Simulation summary

Within r2SCAN+D3, γ-CsI3Pb is found to have an a-axis lattice constant of 9.045 Å, a unit cell dimension b of 12.483 Å and a c lattice constant of 8.396 Å. Measurements on it find a = 10.434, b = 4.79, c = 17.761 Å (293 K, diffraction, on the paper's own axes). alpha-BeH2 was studied in B3LYP, where its a-axis lattice constant equals 4.304 Å, its unit cell dimension b equals 9.197 Å and its c lattice constant equals 7.707 Å. In the lab, BeH2 (Ibam) shows a = 4.16, b = 9.082, c = 7.707 Å (diffraction, on the paper's own axes). Within DFT-LDA, CdEuGeS4 (space group #40) is found to have an a-axis lattice constant of 9.911 Å, a unit cell dimension b of 9.779 Å and a c lattice constant of 6.332 Å. Within vdW-DF3-opt2, chalcopyrite As2CdGe (space group #122) is found to have an a-axis lattice constant of 6.002 Å and a c lattice constant of 11.370 Å. Experimentally, As2CdGe (I-42d) has a = 5.943, c = 11.217 Å (chalcopyrite, 298 K).